Simulation summary

S at the N position (S_N) in hexagonal GaHf4InN2 [P-6m2, #187] (1 in 8) was studied in r²SCAN (remark: doubtful), where its ΔE_sub equals 2.1 eV. Cd substituting for Zn in SrCa2Zn2 [P4/mbm] (1 in 12) was studied in BEEF-vdW, where its near-Fermi-level density of states (DOS, window half-width ≈ 0.4 eV) equals 0.826 states/eV per atom. the tetragonal FePdZr2 (110) surface [P4/mmm, #123] (4.5 Å film) was studied in r²SCAN, where its E_surf equals 1.6 J/m2. monoclinic Mg4Pd2Sn5 [P2/m, #10] was studied in MS2, where its near-Fermi-level density of states (DOS, window half-width ≈ 0.4 eV) equals 0.387 states/eV per atom. Within HSE06, Ni at the Zn position (Ni_Zn) in tetragonal Au2Mg3Sc2Zn [P-4m2, #115] (1 in 4) is found to have a ΔE_sub of 0.2 eV. Within vdW-DF2, Re at the Ag position (Re_Ag) in tetragonal AgInSe2 (1 in 10) is found to have a total spin magnetic moment of the cell of 0.000 μB and a largest on-site spin moment of 0.000 μB. Within MS0, a neutral vacancy on the Pd sublattice (V_Pd) (site 2 of 2) in tetragonal Pd3Zr [I4/mmm, #139] (32-atom cell) is found to have a near-Fermi-level density of states (DOS, window half-width ≈ 0.4 eV) of 0.465 states/eV per atom. Sn at the Ga position (Sn_Ga) (9-fold site) in hexagonal Co2Ga4Hf3 [P-6, #174] (25% Sn) was studied in PBEsol+DMFT, where its highest long-lived on-site d-electron moment in the paramagnetic (PM) phase equals 0.070 μB and its largest instantaneous d-shell magnetic moment equals 1.435 μB. As at the Sb position (As_Sb) in orthorhombic In4P3Sb [Amm2, #38] (1 in 4) was studied in vdW-DF (remark: doubtful: it includes the strain energy of another functional's geometry), where its ΔE_sub equals -0.5 eV. Within PET-OMat-S (machine-learned potential), orthorhombic NiSc6Zn5 [Cmmm, #65] is found to have a bulk modulus B of 78 GPa. monoclinic IrPdSi2 [P2_1/m, #11] was studied in r²SCAN, where its minimum interatomic distance equals 2.389 Å. Within LDA, tetragonal Al3Fe2 [I4/mmm, #139] is found to have a near-Fermi-level density of states (DOS, window half-width ≈ 0.2 eV) of 0.951 states/eV per atom and a largest on-site spin moment of 0.043 μB. Within r²SCAN, neutral Sb on the Al site (Sb_Al) (next to 2 As and 2 Sb) in triclinic Al3As3InSb [P1, #1] (32-atom cell, from the pure elements) is found to have a formation energy of 2.6 eV. As measured, undoped Mo3Na2O16Te3 (C2) has a band gap of 2.95 eV. Within MN15, a neutral vacancy on the O sublattice (V_O) (site 8 of 8) in monoclinic Mo3Na2O16Te3 [C2, #5] (24-atom cell) is found to have a theoretical largest energy gap near the Fermi level of 3.875 eV and a theoretical energy separation between the highest filled and lowest empty states of 3.875 eV. the tetragonal Co4Ge6Zr (001) surface [I-42m, #121] (12.8 Å film) was studied in N12, where its theoretical bandgap equals 0.0 eV. A neutral Cu vacancy in RhAuCu4 [F-43m] (24-atom cell) was studied in OFR2, where its near-Fermi-level density of states (DOS, window half-width ≈ 0.4 eV) equals 0.495 states/eV per atom.